Compound	Space group	measured	Theory	Remark	Result
Ce3InS6	P21212	-	HSE06 hybrid DFT	-	calculated minimum direct band gap 1.80 eV
PdIr3Sr2Sb4	No. 115	-	r2SCAN meta-GGA	-	minimum iridium–antimony bond distance d_min 2.61 angstrom; minimum palladium–antimony bond distance d_min 2.68 angstrom; minimum strontium–iridium bond distance d_min 3.48 angstrom
Ni2Fe5	No. 139	-	r2SCAN meta-GGA	-	(ρλ)_max (worst transport axis) 14.5 ×10⁻¹⁶ Ω m²; spin polarisation of the current 72 %
URa2O3N	No. 71	-	r2SCAN meta-GGA	-	ΔE_f -2.75 eV per atom
NiZrB4	No. 65	-	r2SCAN meta-GGA	-	mean Zr Bader volume 11.5 Å3; mean Ni Bader volume 9.4 Å3; mean B Bader volume 8.1 Å3
La2Mo2O9	P1	-	r2SCAN meta-GGA	-	ratio of bulk modulus to shear modulus 2.36; longitudinal wave speed c_L 4.91 km/s; transverse sound velocity 2.55 km/s; average sound velocity 2.86 km/s; Θ_D 351 K; minimum phonon thermal conductivity 0.95 W m⁻¹ K⁻¹
CuRhNiTi	No. 216	-	r2SCAN meta-GGA	-	ΔE_f -0.43 eV per atom
Zn3Pt4Ca2Ge	No. 115	-	r2SCAN meta-GGA	-	σ_abs/V for a small spherical nanoparticle in water at λ = 400–700 nm 23 μm²/μm³; σ_abs/V for a small spherical nanoparticle in water at λ = 700–1350 nm 4.2 μm²/μm³
Sn2Au2LaBa	No. 164	-	r2SCAN meta-GGA	-	V_zz at the Ba nucleus -3.69 ×10²¹ V/m²; electric field gradient asymmetry η at the barium nucleus 0.00; Ba quadrupolar coupling constant C_Q (absolute value) 21.0 MHz; highest Ba NQR frequency 10.5 MHz; V_zz at the La nucleus 5.26 ×10²¹ V/m²; electric field gradient asymmetry η at the lanthanum nucleus 0.00
HgNa2K2Sb2	No. 166	-	r2SCAN+rVV10	-	m* of holes parallel to the (001) plane 2.2 m_0; hole effective mass along [001] 6.1 m_0
FeHfCl6	C2/c	-	r2SCAN+U+rVV10	-	mean Bader charge on iron atoms 1.37 e; mean Bader charge on hafnium atoms 2.50 e; mean Bader charge on chlorine atoms -0.64 e
Nb4Mo2Ge3C3	C2/c	-	r2SCAN meta-GGA	-	minimum molybdenum–carbon bond distance d_min 2.13 angstrom; minimum niobium–carbon bond distance d_min 2.19 angstrom; minimum molybdenum–germanium bond distance d_min 2.68 angstrom
Y6As3TeSe2	C2/m	-	r2SCAN+rVV10	-	real part of the relative permittivity at 633 nm 3.8; ε_2 at 633 nm 1.5
MnCoN2	No. 122	-	r2SCAN meta-GGA	-	mean Co Bader volume 9.7 Å3; mean Mn Bader volume 8.7 Å3; mean N Bader volume 11.3 Å3
OsAgNa2Cl8	No. 10	-	r2SCAN+rVV10	-	ΔE_f -1.13 eV per atom
V	Pmma	V (Im-3m): plasma energy = 5.16 eV (Drude fit by eye to infrared optical constants)	r2SCAN meta-GGA	-	plasma frequency ω_p 6.43 eV; square root of the mean-square Fermi velocity 4.21 ×10⁵ m/s; ρ·λ 5.33 ×10⁻¹⁶ Ω m²; min. plasma freq. 5.38 eV; ω_p,max 7.03 eV; resistivity–mean free path product along the best axis 4.66 ×10⁻¹⁶ Ω m²
Rb2SiTe2Se	No. 12	-	r2SCAN+rVV10	-	tellurium 5p band centre (filled states only, valence band top at zero) -1.09 eV; Se 4p orbital occupancy per atom 4.6; selenium 4p band centre (filled states only, valence band top at zero) -2.73 eV
Ru3TiZr2	No. 123	-	r2SCAN meta-GGA	metallic, and in good metals electrons carry most of the heat	ratio of bulk modulus to shear modulus 2.18; longitudinal wave speed c_L 6.00 km/s; transverse sound velocity 3.20 km/s; average sound velocity 3.58 km/s; Θ_D 420 K; minimum phonon thermal conductivity 1.1 W m⁻¹ K⁻¹
C14H24F4N4Ti	P-1	-	r2SCAN+SOC	-	hole-band spin splitting 0.00 meV; coefficient α of the SOC-induced valence-band spin splitting 0.00 eV Å; conduction-band spin splitting Δ_c 0.00 meV; k-linear conduction-band spin-splitting coefficient 0.00 eV Å
CoTl3Br5	No. 140	-	r2SCAN+U+rVV10 shifted to the HSE06 gap	-	absorption threshold for vertical transitions at α = 1 μm⁻¹ 3.31 eV; calculated absorption onset energy minus bandgap 0.15 eV; absorption threshold for vertical transitions at α = 10 μm⁻¹ 4.50 eV; absorption coefficient at 589 nm from direct transitions 0.00 per μm; η_max of an ideal 0.5 μm thick solar cell (direct transitions only) 2.2 %
PtYBa	No. 129	-	r2SCAN meta-GGA	-	(ρλ)_max (worst transport axis) 18.6 ×10⁻¹⁶ Ω m²; spin polarisation of the current 2 %
Au2Rh3Ba8	No. 12	-	r2SCAN meta-GGA	-	magnetic polarization J 0.013 T; degree of spin polarisation at the Fermi energy -21 %
matlockite-type BaClF	-	-	r2SCAN+SOC	-	valence-band Δ_SO 0.18 eV; hole-band spin splitting 0.00 meV; coefficient α of the SOC-induced valence-band spin splitting 0.00 eV Å; conduction-band spin splitting Δ_c 0.00 meV; k-linear conduction-band spin-splitting coefficient 0.00 eV Å
VPdK2Se4	No. 70	-	r2SCAN+rVV10	-	cell volume per atom 26.7 Å³ per atom
SnGa3Rh4Ca2	No. 115	-	r2SCAN meta-GGA	-	imaginary part of the interband dielectric function at 0.5 eV 88; imaginary part of the interband dielectric function at 0.75 eV 49; imaginary part of the interband dielectric function at 1 eV 33; imaginary part of the interband dielectric function at 1.25 eV 29; imaginary part of the interband dielectric function at 1.5 eV 24; imaginary part of the interband dielectric function at 2 eV 17
La4As3	R-3m	-	r2SCAN+rVV10	-	(ρλ)_max (worst transport axis) 84.8 ×10⁻¹⁶ Ω m²
Ir2BaGeB	No. 107	-	r2SCAN meta-GGA	-	minimum iridium–boron bond distance d_min 2.12 angstrom; minimum iridium–germanium bond distance d_min 2.46 angstrom; minimum barium–germanium bond distance d_min 3.38 angstrom
KAsS3	No. 4	-	r2SCAN+rVV10	-	hole mass m_h at 25 degrees from [101] 0.95 m_0; m_h* (∥ b) 1.5 m_0; hole mass m_h at 4 degrees from [10−1] 4.8 m_0
Pu2C3N6	No. 12	-	r2SCAN meta-GGA	-	mean Bader charge on plutonium atoms 2.13 e; mean Bader charge on carbon atoms 1.77 e; mean Bader charge on nitrogen atoms -1.59 e
Sn3CoNa3S8	No. 166	-	r2SCAN meta-GGA	-	m* of holes parallel to the (001) plane 1.5 m_0; hole effective mass along [001] 6.4 m_0
Cs8PI5	I-4	-	r2SCAN+rVV10	-	cell volume per atom 49.5 Å³ per atom
PtMgTe2	No. 71	-	r2SCAN+rVV10	-	N(E_F) 0.12 per eV per atom